Calculated properties

Q: What does DFT-r2SCAN give for ThCoGa4 (Cmcm)?
A: The shear elastic modulus is 56.5 GPa and the Young's modulus is 145 GPa.

Task: estimate the DFT-r2SCAN result for hexagonal gadolinia (P-3m1).
Answer: average volume per atom 14.2 Å3/atom
Measurements on Gd2O3 (Ia-3) find a volume of 15.70 Å³/atom (diffraction).

Q: What does DFT-PBE give for Nb4IrB4 (C2/m) (no spin)?
A: The formation energy per atom is -0.74 eV per atom.

Q: What does DFT-r2SCAN give for Mn4PdAu (P4/mmm)?
A: The magnetic moment per atom is 0.00 μ_B/atom.

Q: What does DFT-r2SCAN give for Sc2O2(SO4) (P-4)?
A: The calculated electronic band gap is 4.21 eV.

Q: What does r2SCAN+rVV10 give for CsNbMo2S6 (P-6)?
A: The formation energy per atom is -1.20 eV per atom.

Task: estimate the DFT-r2SCAN result for GdAu2 (P6/mmm).
Answer: volumetric mass density 13.86 g/cc, cohesive energy 4.42 eV per atom and DOS(EF) 0.64 per eV per atom

Task: estimate the r2SCAN+rVV10 result for scheelite-type LLF.
Answer: formation energy per atom -4.05 eV per atom

Task: estimate the DFT-r2SCAN result for CuFe2CrS5 (P2_1/c).
Answer: volumetric mass density 3.79 g/cc and cohesive energy 4.14 eV per atom

Task: estimate the DFT-r2SCAN result for YbIr2Si2 (I4/mmm).
Answer: magnetic moment per atom 0.05 μ_B/atom

Q: What does DFT-r2SCAN give for ThRhGe (P-62m)?
A: The volumetric mass density is 11.08 g/cc, the cohesive energy is 6.07 eV per atom and the DOS(EF) is 0.187 per eV per atom.

Q: What does r2SCAN+rVV10 give for YCuS2 (Pnma)?
A: The magnetic moment per atom is 0.00 μ_B/atom.